Within r²SCAN, CeAgSb2 (P4/nmm) is found to have a volume per atom of 26.1 Å³/atom. In experiments on CeAgSb2 (P4/nmm), the volume is 25.53 Å³/atom (diffraction).
tetragonal CaMnRuGe<sub>2</sub> (I-4m2, No. 119) was studied in r²SCAN, where its volume per atom equals 17.9 Å³/atom.